{"compound": "CdHgOSe(1 0 0) surface", "space_group": "No. 29", "system": "d_slab = 10.0 Å", "method": "DFT-HSE06", "computed Eg (direct) [eV]": 1.243}
{"compound": "IrNi₅(0 1 0) surface", "space_group": "No. 8", "system": "d_slab = 5.1 Å", "method": "DFT-HSE06", "vacuum work function [eV]": 4.18}
{"compound": "Ag₂LaSi₂(1 0 0) surface", "space_group": "No. 139", "system": "d_slab = 4.3 Å", "method": "DFT (LDA)", "vacuum work function [eV]": 3.99}
{"compound": "Au₆MgPt", "space_group": "No. 12", "system": "Au_Pt×, 32 atoms per supercell", "method": "DFT-PBEsol", "density of states within about 0.4 eV of the Fermi energy [states/eV per atom]": 0.325}
{"compound": "ordered Hf₀.₅Zr₀.₅Nb₂MoB₄", "space_group": "No. 10", "method": "DFT-r2SCAN", "volume per atom [A^3/atom]": 12.4}
{"compound": "Cu2Sb-type manganese aluminum germanide", "system": "Hg_Al, substituted fraction x = 1/8", "method": "PBEsol+DMFT", "largest persistent d-electron local moment in the paramagnet [Bohr magnetons]": 2.330, "largest unscreened (instantaneous) d-shell local moment [Bohr magnetons]": 2.820}
{"compound": "La2Nb25C27", "space_group": "R-3m", "system": "far pair", "method": "DFT-r2SCAN", "remark": "doubtful", "pairwise interaction energy ΔE_int (positive = repulsive) [eV]": -0.311}
{"compound": "tripotassium hydrogen diselenate", "space_group": "No. 12", "method": "DFT-PBEsol", "ΔHf [eV/atom]": -1.33}
{"compound": "AuMgPdZn(1 1 0) surface", "space_group": "No. 216", "system": "d_slab = 6.6 Å", "method": "DFT (LDA)", "density of states within about 0.2 eV of the Fermi energy [states/eV per atom]": 0.384}
{"compound": "Zr4PtSi", "space_group": "P4/mcc", "system": "(101) surface, 8.3 Å film", "method": "r2SCAN+SOC", "surface energy per unit area [J/m²]": 1.90}
{"compound": "Bi₂NaO₆Ta", "space_group": "No. 146", "system": "V_Ta×, 40 atoms per supercell", "method": "DFT-HSE06", "computed largest energy gap near the Fermi level [eV]": 2.126, "computed HOMO-LUMO gap [eV]": 0.000, "total spin moment per cell [Bohr magnetons]": 1, "max. atomic spin moment ms [Bohr magnetons]": 0.067}
{"compound": "Ag₂GaSiSr", "system": "thin (100)-oriented layer, thickness: approx. 9 Å, indexing: ordered cell", "method": "DFT-PBEsol", "density of states within about 0.2 eV of the Fermi energy [states/eV per atom]": 0.364}
{"compound": "RaPo3", "space_group": "P4/mbm", "system": "(100) surface, 16.5 Å film", "method": "BEEF-vdW", "remark": "doubtful: it includes the strain energy of another functional's geometry", "surface energy per unit area [J/m²]": 0.26}
{"compound": "ordered LaAgSi₀.₅Sn₀.₅(112̄0) surface", "space_group": "No. 156", "system": "d_slab = 9.3 Å", "method": "DFT-PBEsol", "surface energy per unit area [J/m²]": 1.17}
{"compound": "sodium trithiophosphate", "space_group": "No. 36", "system": "N_O, substituted fraction x = 1/4", "method": "DFT-r2SCAN", "total spin moment per cell [Bohr magnetons]": 1, "max. atomic spin moment ms [Bohr magnetons]": 0.486}
{"compound": "Sb₂SnZn₂", "space_group": "No. 108", "method": "DFT-PBEsol", "lattice constant a [Å]": 8.304, "lattice parameter c [Å]": 7.134, "ρ_calc [g cm⁻³]": 6.657, "mean distance to the closest neighbouring atom [Å]": 2.729, "minimum atomic pair distance r_min [Å]": 2.609}
{"compound": "Cu₇O₁₂Sr", "space_group": "No. 204", "system": "F_O, substituted fraction x = 1/24", "method": "DFT-PBEsol", "density of states within about 0.4 eV of the Fermi energy [states/eV per atom]": 0.537}
{"compound": "ordered Ta₀.₇₅Nb₀.₂₅P(1 0 0) surface", "space_group": "No. 44", "system": "d_slab = 6.6 Å", "method": "HSEsol", "remark": "doubtful: it includes the strain energy of another functional's geometry", "surface energy per unit area [J/m²]": 2.88}
{"compound": "La2RuFeSi4", "space_group": "Amm2", "method": "DFT-r2SCAN", "density of states within about 0.4 eV of the Fermi energy [states/eV per atom]": 0.522}
{"compound": "CuLaO₃(0 1 0) surface", "space_group": "No. 57", "system": "d_slab = 6.3 Å", "method": "DFT-HSE06", "computed band gap [eV]": 2.12}
{"compound": "cubic trivanadium silicide", "system": "Pd_Si, substituted fraction x = 1/8", "method": "DFT-r2SCAN", "lattice constant a [Å]": 4.694, "average nearest-neighbor distance at the 12-coordinate dopant site [Å]": 2.681, "relative change in volume per atom [%]": 0.728}
{"compound": "TaW2MoP4", "space_group": "P3m1", "system": "Hf substituting for W (site 1 of 2), 1 in 8", "method": "r2SCAN+SOC", "remark": "doubtful: it includes the strain energy of another functional's geometry", "substitution energy [eV]": -1.95}
{"compound": "Ga₄Ni₃Sr₃", "space_group": "No. 160", "method": "HSE12s", "remark": "doubtful: the average over energy may be far from the value at the Fermi level itself, and can even change the other way", "density of states within about 0.4 eV of the Fermi energy [states/eV per atom]": 0.311}
{"compound": "Nb₂Se₃", "space_group": "No. 156", "system": "free-standing 2D crystal, 1L nanosheet", "method": "HSE06+D3(BJ)", "computed band gap [eV]": 0.00, "experiment": "bulk Nb2Se3 (P21/m): band gap = 0 eV (a metal, no gap)"}